Tl3SbS3 (No. 160) by DFT (PBEsol) → effective mass of electrons 0.27 m_0; vs experiment: electron mass 0.12 m_e (10 K, from exciton line shapes in wavelength-modulated reflection)
TiZrLaKO6 (No. 10) by DFT (PBE) → atomic volume 13 Å^3/atom
PtTe (No. 166), under biaxial strain of -1.2% in the (10-10) plane by optB88-vdW → atomic volume 24 Å^3/atom; vs experiment: unstrained PtTe (R-3m): volume 22.65 Å³/atom (diffraction)
HfSiO4 (Ima2) by MACE-MPA-0 (machine-learned potential) → atomic volume 26 Å^3/atom; vs experiment: HfSiO4 (I41/amd): volume 10.73 Å³/atom (diffraction)